DFT results

Within TASK, monoclinic Sr2ScF7 (space group P21/c) is found to have a calculated min. direct gap minus E_g (TASK mGGA) of 0.02 eV. monoclinic BiGaSe3 (space group P21/m) was studied in Boltzmann equation in r²SCAN+rVV10, where its relative coherence contribution to the lattice thermal conductivity at room temperature (BTE, r2SCAN) equals 4.34 %, its ratio of largest to smallest principal lattice thermal conductivity at room temperature from the phonon Boltzmann equation at the r²SCAN level equals 7.58, its lattice thermal conductivity along the least conductive direction at room temperature (BTE, r2SCAN) equals 0.55 W/m·K, its mean relative phonon linewidth at room temperature (BTE, r2SCAN) equals 2.51 % and its average lattice thermal conductivity at room temperature from the Boltzmann transport equation with r2SCAN equals 1.97 W/m·K. the tetragonal Tl2SeBr2Cl4 (101) surface (space group I4/m) was studied in DFT-r2SCAN, where its IP equals 6.97 eV. monoclinic ferric arsenate (space group P21/c) was studied in DFT-r2SCAN, where its elastic shear modulus equals 40 GPa and its Young's modulus equals 104 GPa. orthorhombic Rb2PtS2 (space group Immm) was studied in r²SCAN+rVV10, where its calculated direct band gap equals 2.15 eV. tetragonal MgCdGe2As4 (space group I-4) was studied in MPB, on r²SCAN+rVV10 with the gap of HSE06, where its shortest anomalous-dispersion wavelength λ_min of a waveguide equals 1253 nm. cordylite (NaBaCe2(CO3)4F) was studied in r²SCAN+U, where its formation energy from the elements equals -2.61 eV atom⁻¹. Within DFT-r2SCAN, orthorhombic LuHgPb (space group Cmmm) is found to have an atomic volume of 25.2 Å^3/atom. Within DFT-r2SCAN, the tetragonal VMo4Si3 (111) surface (space group I4/mcm) is found to have a surface energy σ of 2.66 J/m^2. Within DFT-r2SCAN, orthorhombic potassium plumbate (space group Cmc21) is found to have a lattice thermal conductivity along the most conductive direction at room temperature (BTE, r2SCAN) of 2.59 W/m·K and a κ_L(isotopically pure)/κ_L(natural) − 1 (r2SCAN, 300 K) of 0.23 %. the rhombohedral Mn3FeS6 (11-20) surface (space group R-3) was studied in DFT-r2SCAN, where its surface energy σ equals 0.51 J/m^2. the orthorhombic Sc6Ni2Pd (111) surface (space group Immm) (nonmagnetic calculation) was studied in DFT-r2SCAN, where its vacuum work function equals 3.59 eV. the monoclinic Ca2Au7Al3 (10-1) surface (space group P2/m) was studied in DFT-r2SCAN, where its surface energy σ equals 0.90 J/m^2. Within DFT-r2SCAN, BaO3 (space group P-421m) is found to have a formation energy from the elements of -1.45 eV atom⁻¹. Within DFT-r2SCAN, the hexagonal Mg2MnFe3 (10-10) surface (space group P63/mmc) is found to have a surface energy σ of 1.54 J/m^2. Within r²SCAN+U, orthorhombic Rb2VO3 (space group Cmce) is found to have a calculated direct band gap of 1.25 eV and a calculated electronic band gap E_g with SOC included of 1.25 eV. Within at 0 K, the Pockels tensor, Rb2SnO3 (space group Cmcm) is found to have a maximum clamped Pockels coefficient r^S of 0.00 pm/V, a clamped (n³r/ε)_max with ε along the field of 0.00 pm/V and a max. n³r^S of 0.00 pm/V. MgB (space group R-3m) was studied in r²SCAN+rVV10, where its a-axis plasma energy ħω_p equals 6.15 eV, its ħω_p,b equals 6.15 eV, its c-axis plasma frequency equals 5.00 eV and its largest principal plasma frequency equals 6.15 eV. triclinic Sr3Ga3N5 (space group P-1) was studied in DFT-HSE06, where its calculated energy gap equals 2.55 eV. Within r²SCANh, of the electrons alone, at long wavelengths, Na3Ga3Te2O12 garnet is found to have a birefringence of 0.000 and a refraction index of 1.792. Within QSGW, AgZn2GaSe4 (space group I-42m) is found to have a calculated energy gap of 2.56 eV. tetragonal LiBeP (space group P4/nmm) was studied in DFT-r2SCAN, where its D_calc equals 1.99 g/cc, its energy relative to competing phases equals -127 meV atom⁻¹ and its crystal binding energy relative to isolated atoms equals 3.59 eV atom⁻¹. As measured, it has a density of 1.98 g/cm³ (anti-PbFCl type). Tc3Ru (space group Pm-3m) was studied in r²SCAN+DMFT at 600 K with a fixed double counting, where its resistivity change with the assumed scattering rate scaled by 0.1 equals 86 %. Within DFT-r2SCAN, cubic Ir3Ge7 (space group Im-3m) is found to have a bulk modulus of 163 GPa. Within DFT (HSE06), triclinic Na2Ni3O5 (space group P-1) (start: HSE06) is found to have a bandgap of the HSE06 calculation used as input to G0W0 of 0.95 eV. orthorhombic Ag3Sb (space group Pmmn) was studied in OFR2, where its atomic volume equals 18.9 Å^3/atom. Measurements on it find a volume of 19.03 Å³/atom (diffraction). LT-zirconium molybdate was studied in DFT-r2SCAN, where its total magnetic moment per atom equals 0.00 Bohr magnetons per atom. Within Boltzmann equation in the hybrid HSE06, with Ba's mass set to 40, Ba2NiWO6 (space group Fm-3m) (temperature: 300, mass of: Ba, mass: 40.0) (remark: without scattering by spins) is found to have a b-axis lattice thermal conductivity κ_lat at room temperature with mass substitution on one element (HSE06, phonon BTE) of 6.57 W/m·K and a HSE06 phonon thermal conductivity in the c direction at room temperature from the Boltzmann transport equation with the mass of one atomic species changed of 6.57 W/m·K. tetragonal HoRh2Ge2 (space group I4/mmm) was studied in DFT-r2SCAN, where its bulk modulus equals 149 GPa. Within r²SCAN+DMFT at 600 K with a fixed double counting, tetragonal Mn2Ni (space group I4/mmm) (double counting: fixed, bands: r2scan, kelvin: 600, wavelength: 5000) is found to have a PM-phase bandgap E_g in the DMFT calculation of optical spectra of 0.0 eV, a DMFT-calculated reflectivity R at λ = 5000 nm of 84 %, an α_DMFT(λ = 5000 nm) of 28.5 per μm, a ∫σ_DMFT(ω)dω/∫σ_band(ω)dω for ħω below 0.5 eV of 54 %, an α_sol (flat surface, DMFT) of 34.3 % and a DMFT luminous transmittance of a 10 nm thick metallic film of 20 %. Within r²SCAN+U, orthorhombic bismuth chromite (space group Pnma) is found to have a largest atomic magnetic moment of 2.41 μB, a spontaneous magnetization of 0.00 T and a FM stabilisation energy against the most favourable competing order of -30 meV per magnetic atom. In experiments on BiCrO3 (C2/c), the saturation moment per atom is 0.01 μB (in a saturating field, approximate weak net moment of antiferromagnet, below 120 K). In experiments on BiCrO3 (monoclinic distorted perovskite, C2/c), the ordered moment is 2.55 μB (powder, for Cr, neutron diffraction). CdAlSbTe (space group R3m) was studied in AMSET without the carriers' screening of phonons (r²SCAN's bands fitted to HSE06's, with spin-orbit coupling), where its AMSET-predicted Seebeck coefficient α at 600 K for 10¹⁹ cm⁻³ electron doping equals -164 μV K⁻¹, its Fröhlich scattering rate for electrons in the pristine material at 600 K equals 29.1 per ps, its Fröhlich scattering fraction for electrons in the impurity-free crystal at 600 K equals 91 % and its n-type electrical conductivity from AMSET at a carrier density of 10¹⁹ cm⁻³ and T = 600 K equals 352 S/cm.